Simulation summary

## Zn3SSe2 (space group I-4m2)
DFT-r2SCAN results
average volume per atom: 21.6 Å³/atom

## YTi2Co2 (space group I4/mmm)
r2SCAN+rVV10 results
average volume per atom: 16.6 Å³/atom

## Hf5ZrCo4 (space group P4/mmm)
PET-OMat-S (machine-learned potential) results
average volume per atom: 17.1 Å³/atom

## tetragonal scheelite bismuth vanadate
DFT-HSE06 results
average volume per atom: 12.7 Å³/atom
experiment: BiVO4 (Pbcn): volume 13.51 Å³/atom (diffraction)

## K2NaScF6 (space group I4/m)
DFT-r2SCAN results
average volume per atom: 14.9 Å³/atom
experiment: K2NaScF6 (Fm-3m): volume 15.20 Å³/atom (diffraction)

## WMo2STe4Se (space group Cm)
rev-vdW-DF2 results
average volume per atom: 23.8 Å³/atom

## Cu3AgZn2Zr2Se8 (space group C2)
DFT-PBEsol results
average volume per atom: 22.9 Å³/atom

## BaMg2Si2 (space group I4/mmm)
r2SCAN+SOC results
average volume per atom: 23.8 Å³/atom
experiment: volume 23.98 Å³/atom (diffraction)

## K5AuO2Te (space group P4/mmm)
DFT-HSE06 results
average volume per atom: 30.1 Å³/atom

## TlAlPo2 (space group I4/mcm)
DFT-PBEsol results
average volume per atom: 31.6 Å³/atom

## V3Mo2Al (space group P4/mmm)
SevenNet-l3i5 (machine-learned potential) results
average volume per atom: 14.6 Å³/atom

## Ba2FeCu3Ga10 (space group Cm)
DFT-PBEsol results
average volume per atom: 18.1 Å³/atom